Compound & Space group & System & Functional & Remark & Result & experiment \\
\hline
Bi$_{3}$Al$_{2}$Ga & P3m1 & - & WC & - & theoretical bandgap energy 0.00 eV & - \\
rutile VO$_{2}$ & P4$_{2}$/mnm & [001]–[100] shear strain: +3% & LDA+SOC & - & DOS within ~0.2 eV of E$_{F}$ 0.668 states/eV per atom; largest atomic spin magnetic moment 0.890 Bohr magnetons; maximum absolute site-resolved orbital moment m$_{orb}$ 0.019 Bohr magnetons & - \\
ZnBe$_{3}$S$_{2}$Te$_{2}$ & P3m1 & - & PBE0 & - & theoretical minimum direct band gap 2.400 eV & - \\
hexagonal close-packed Lu & - & - & hybrid DFT (HSE06) & - & cell volume per atom 30.6 Å³ per atom & volume = 29.69 Å³/atom (diffraction) \\
Sc5In4Ge & P4/mmm & - & DFT (PBEsol) & - & cell volume per atom 20.9 Å³ per atom & - \\
BiAlPb$_{2}$O$_{6}$ & Fm$\bar{3}$m & - & DFT (r2SCAN) & - & average electron effective mass 0.24 mₑ & - \\
Ag$_{4}$CaBa$_{3}$Se$_{2}$Te$_{2}$F$_{4}$ & I4mm & (001) plane strained biaxially by +0.8% & hybrid DFT (HSE06) & - & theoretical bandgap energy 1.94 eV & - \\
NbAlBa$_{2}$O$_{6}$ & Fm$\bar{3}$m & - & DFT (PBEsol) & - & cell volume per atom 12.5 Å³ per atom & - \\
FePt3 & R-3m & - & DFT (PBEsol) & - & longitudinal wave speed c$_{L}$ in a polycrystal 4.500 km/s; S-wave velocity of the polycrystalline material 2.196 km/s; θ$_{D}$ from the mean sound velocity 302.6 K & - \\
NbMo$_{4}$N$_{4}$ & I4/m & - & r²SCAN+SOC & - & theoretical bandgap energy 0.00 eV & - \\
cubic perovskite VBaO$_{3}$ & - & - & DFT-LDA & - & DOS within ~0.2 eV of E$_{F}$ 0.337 states/eV per atom & - \\
BeNaKGeCl$_{6}$ & R3 & (0001) in-plane biaxial strain of +2%, no out-of-plane cell relaxation & PET-OMat-S+D3(BJ) (machine-learned potential) & doubtful: it relaxed to a cell whose proportions differ from the given one's by over 8% & E$_{strain}$ 2.318 meV atom⁻¹; average in-plane stress (tensile positive) 0.634 GPa & - \\
AuYSrS$_{3}$ & P2$_{1}$/m & - & DFT (PBEsol) & - & θ$_{D}$ from the mean sound velocity 262.9 K & - \\
Ga$_{2}$NiLu$_{3}$Ge$_{3}$ & P$\bar{6}$2m & - & DFT (PBEsol) & - & cell volume per atom 18.0 Å³ per atom & - \\
NbTaSi$_{2}$P$_{2}$ & Pm & in the TaNbAs$_{2}$P$_{2}$ lattice & DFT-LDA & doubtful: a control may not isolate what it is meant to, or may not be quite as described & DOS within ~0.4 eV of E$_{F}$ 0.470 states/eV per atom & - \\
In2O2ClBr & Pmm2 & on the lattice of Tl2O2ClBr & rev-vdW-DF2 & doubtful & hole effective mass (harmonic mean over directions) 2.259 mₑ & - \\
NiPtRu$_{4}$ & Pm & - & DFT (r2SCAN) & - & DOS within ~0.4 eV of E$_{F}$ 1.130 states/eV per atom & - \\
I6In2NaY & R3, No. 146 & - & DFT (PBEsol) & - & cell volume per atom 41.0 Å³ per atom & - \\
IrSi$_{2}$ & C2/m & - & DFT (r2SCAN) & - & average distance from the Si site to the atoms in its nearest-neighbour shell 2.563 Å & - \\
Ti4Mo3 & C2/m & -3% biaxial strain in the (100) plane & SevenNet-l3i5 (machine-learned potential) & - & E$_{strain}$ 14.15 meV atom⁻¹; average in-plane stress (tensile positive) -5.129 GPa & - \\
Mo$_{2}$W$_{3}$Al$_{3}$ & Cmm2 & - & hybrid DFT (HSE06) & - & cell volume per atom 15.5 Å³ per atom & - \\
Ta$_{3}$Bi$_{4}$LiO$_{14}$ & C2/c & - & DFT (r2SCAN) & without LO-TO splitting & highest phonon wavenumber at q = 0 (without LO–TO splitting) 870 1/cm & - \\
CsIBr & C2/m & ordered C2/m structure with 100% unlike-atom pairs & DFT (PBEsol) & - & E$_{rel}$ (reference: Cm ordering, 100% unlike pairs) -14.14 meV atom⁻¹ & - \\
LaCdPS & R-3m & +3.6% shear strain between [0001] and [1-100] & optB88-vdW & - & hole effective mass (harmonic mean over directions) 0.683 mₑ & - \\
rock salt NbC & Fm$\bar{3}$m & (110) plane strained biaxially by -1.6% & DFT (PBEsol) & - & DOS within ~0.2 eV of E$_{F}$ 0.352 states/eV per atom; ⟨v$_{F}$⟩ 8.246 10⁵ m/s; E$_{strain}$ 11.77 meV atom⁻¹; average in-plane stress (tensile positive) -11.15 GPa & - \\
Pt$_{4}$Pd$_{2}$Co & R3m & - & EAM (force field) & without LO-TO splitting & highest phonon wavenumber at q = 0 (without LO–TO splitting) 248 1/cm & - \\
TiN & P-6m2 & - & MACE-MPA-0 (machine-learned potential) & - & E$_{f}$ -1.47 eV per atom & TiN (cubic, Fm-3m): formation enthalpy = -336.4 kJ/mol (298 K) \\
GaV$_{2}$B & P6$_{3}$/mmc & - & MACE-MPA-0 (machine-learned potential) & - & Hill shear modulus 79.66 GPa; E$_{Hill}$ 205.7 GPa; elastic stiffness coefficient c$_{11}$ 241.9 GPa; elastic stiffness coefficient c$_{12}$ 103.6 GPa; elastic stiffness coefficient c$_{13}$ 135.4 GPa; elastic stiffness coefficient c$_{33}$ 250.6 GPa & - \\
Cu2B2SSe3 & C2 & C2 order with 42% unlike pairs & hybrid DFT (HSE06) & - & cell volume per atom 16.2 Å³ per atom & - \\
epsilon-Mn & - & at 10 GPa, starting from hcp & MS1 & doubtful & ⟨v$_{F}$⟩ 3.161 10⁵ m/s & - \\
Ag$_{3}$Rh$_{3}$Ru$_{2}$ & Pmm2 & - & PBEsol+DMFT & - & largest paramagnetic-state d-shell local moment at long times 0.608 Bohr magnetons; largest instantaneous d-shell magnetic moment 1.696 Bohr magnetons; effective mass enhancement 1.424 & - \\
trirutile Ta$_{2}$CoO$_{6}$ & - & - & PBE0 & - & largest atomic spin magnetic moment 2.729 Bohr magnetons & - \\